Crystal, Symmetry, System, measured, Functional, Remark, Result
Ca2Li3Ga, Cm, -, -, PET-OMat-S (machine-learned potential), -, ΔHf -0.15 eV/atom
Ba4GeS7SeSn, "P1, no. 1", -, -, r2SCAN+D3(BJ)-ATM, doubtful: it includes the strain energy of another functional's geometry, ΔHf -1.75 eV/atom
Cd3MgS2Te2, "Pm, no. 6", in the unit cell of MgZn3S2Te2, -, r2SCAN, without LO-TO splitting, top zone-centre optical mode 428 1/cm
Ag2AuPd9, "P-3m1, no. 164", -, -, PBEsol, -, bulk modulus B0 187 GPa
orthorhombic dibarium silicate, "Pnma, no. 62", -, volume = 15.84 Å³/atom (diffraction), HSE06, -, atomic volume 16.0 A^3/atom
HfVW2, "Cmmm, no. 65", -, -, r2SCAN, -, atomic volume 16.3 A^3/atom
Pd4S (tetrapalladium sulfide), "P-42_1c, no. 114", +3.6% strain applied along the [100] axis, -, PBEsol+DMFT, -, theoretical bandgap energy 0.00 eV
wurtzite cadmium(II) selenide, "P6_3mc, no. 186", "biaxial ε∥ = +1%, (10-10) plane", -, LDA, without LO-TO splitting, top zone-centre optical mode 188 1/cm